First-principles data

r²SCAN run on Ba2WO5 (Pnma) finished: a-axis lattice constant = 7.422 Å, lattice parameter b = 5.736 Å, lattice parameter c = 11.53 Å, density ρ = 7.285 g/cc, mean NN distance = 2.095 Å, shortest O–neighbor distance in the first coordination shell = 1.834 Å; vs experiment: a = 7.383, b = 5.714, c = 11.47 Å (single crystal, single-crystal X-ray diffraction, on the paper's own axes)
HSE06 run on Ta₂TiC₃ (Immm, No. 71), at the lattice parameters of HfTa₂C₃ finished: frequency of the lowest Γ-point optical mode (negative values denote imaginary frequencies) = 116.9 cm⁻¹
PBEsol run on Pd₂NbHf₃ (P4mm, No. 99) finished: heat of formation = -0.39 eV/atom
LAK run on PdIrBaO₆ (P312, No. 149) finished: highest spin magnetic moment among all atomic sites = 1.589 μB
GAM run on Al₂Zn₂MgCa (P-3m1, No. 164) (remark: doubtful: it relaxed to a cell whose proportions differ from the given one's by over 8%) finished: N(E) within ~0.2 eV of EF = 0.469 states/eV per atom
HSE06 run on Zn₄Li₄As₃P (Cm, No. 8) finished: As–neighbour distance averaged over the 7 closest atoms = 2.578 Å, P–neighbour distance averaged over the 7 closest atoms = 2.524 Å
PBEsol run on IrSrCsH₆ (F-43m, No. 216) finished: frequency of the lowest Γ-point optical mode (negative values denote imaginary frequencies) = 67.35 cm⁻¹, average electronic part of the relative permittivity = 3.715, long-wavelength index of refraction (isotropic average) = 1.927, extraordinary minus ordinary refractive index = 0.000
PET-OMat-S (machine-learned potential) run on B₂AlP₂As (I-4m2, No. 119) finished: volume = 15.3 Å^3/atom
r²SCAN run on GaMn₂C (P6₃/mmc, No. 194), at the lattice parameters of Mo₂GaC finished: calculated bandgap energy = 0.00 eV
PET-MAD-S 1.6 (machine-learned potential) run on wurtzite-kesterite AZTS, +1.5% biaxial strain parallel to (001) (remark: without LO-TO splitting) finished: maximum zone-center phonon frequency (no LO-TO splitting) = 331 cm⁻¹
EAM (force field) run on AgCu3Pt2 (P3m1) finished: bulk modulus B0 = 145 GPa
PBEsol run on NbHfCo₄Si₄ (Cmmm, No. 65), +2.4% strain along the [100] axis, no transverse cell relaxation finished: N(E) within ~0.2 eV of EF = 0.522 states/eV per atom, ΔE vs. the undeformed cell = 8.559 meV atom⁻¹, uniaxial stress (tension positive) = 8.551 GPa
PBEsol run on AlGaN₂ (R-3m, No. 166), at a pressure of 3 GPa finished: volume = 8.7 Å^3/atom
PBEsol+DMFT run on In₂AuTi (P4/mmm, No. 123) finished: long-time d-shell moment in the paramagnet (maximum over sites) = 0.271 μB, largest instantaneous d-shell moment m_inst = 1.713 μB, mass enhancement factor = 1.236
PBEsol run on CaZn5O6 (C222) finished: direction-averaged hole mass mh (harmonic mean) = 0.929 m_e, GH = 32.01 GPa, VRH-averaged elastic modulus E = 88.78 GPa, Poisson's ratio (Hill) = 0.387, speed of sound (longitudinal, polycrystalline) = 5.819 km/s
PBEsol run on K₄SeSO₆ (P3m1, No. 156) finished: volume = 18.4 Å^3/atom
PET-MAD-S 1.6 (machine-learned potential) run on ZnMg₃Si₄As₈ (P1, No. 1) finished: heat of formation = -0.36 eV/atom
optB88-vdW run on Au₄SiP (R-3m, No. 166) finished: N(E) within ~0.2 eV of EF = 0.407 states/eV per atom
HSE06 run on BiMgSrH (P4/nmm, No. 129) finished: Debye temperature ΘD from the average sound velocity = 238.6 K
PBEsol+DMFT run on Ti₂Ge (I4/mcm, No. 140) finished: long-time d-shell moment in the paramagnet (maximum over sites) = 0.094 μB, largest instantaneous d-shell moment m_inst = 1.650 μB, mass enhancement factor = 1.183
PBEsol run on InB3P3Sb (R3m) finished: N(E) within ~0.2 eV of EF = 0.183 states/eV per atom, GH = 49.71 GPa, VRH-averaged elastic modulus E = 128.1 GPa, elastic tensor component C11 = 158.1 GPa, elastic tensor component C12 = 38.36 GPa, elastic tensor component C13 = 76.22 GPa
HSE06 run on Li4OBrI (I4mm) finished: calculated bandgap energy = 5.39 eV
rigid-ion Morse (force field) run on Mg2GeO4 (Imma), at 16 GPa finished: volume = 9.7 Å^3/atom; vs experiment: Mg2GeO4 (Fd-3m) at ambient pressure: volume = 10.01 Å³/atom (diffraction)
HSE06 run on SnTaV₂ (Cmcm, No. 63), -1.5% biaxial strain parallel to (001) (remark: without LO-TO splitting) finished: maximum zone-center phonon frequency (no LO-TO splitting) = 306 cm⁻¹
rVV10 run on PtSn₂S₃Se₃ (Cm, No. 8), at a pressure of 3 GPa (remark: without LO-TO splitting) finished: maximum zone-center phonon frequency (no LO-TO splitting) = 308 cm⁻¹
PBEsol run on Pt₂SeS (Fmmm, No. 69), -2.25% strain along the [100] axis, no transverse cell relaxation finished: ΔE vs. the undeformed cell = 5.882 meV atom⁻¹, uniaxial stress (tension positive) = -4.294 GPa
PET-OMAD-S (machine-learned potential) run on Sn₂Ag₂Ba (I4/mmm, No. 139), -0.75% biaxial strain parallel to (100) finished: frequency of the lowest Γ-point optical mode (negative values denote imaginary frequencies) = -27.61 cm⁻¹
PET-OMAD-S (machine-learned potential) run on Ni₂ZrP₂ (P-3m1, No. 164) finished: frequency of the lowest Γ-point optical mode (negative values denote imaginary frequencies) = 141.5 cm⁻¹
r²SCAN run on GaSc₂YN₄ (Cmmm, No. 65), -2.4% biaxial strain in (001), no Poisson relaxation finished: ΔE vs. the undeformed cell = 21.56 meV atom⁻¹, mean biaxial stress (tension positive) = -12.53 GPa
r²SCAN+SOC run on CoRhMo₂ (Pmmm, No. 47), +1.2% strain applied along the [001] axis finished: N(E) within ~0.2 eV of EF = 0.578 states/eV per atom, Fermi-surface average of vF = 5.042 10⁵ m/s
PBEsol run on ScHOSe (P2₁/m, No. 11) finished: static relative permittivity = 17.4
PBEsol run on Au₄RhMg₂ (I4/mmm, No. 139) finished: calculated bandgap energy = 0.00 eV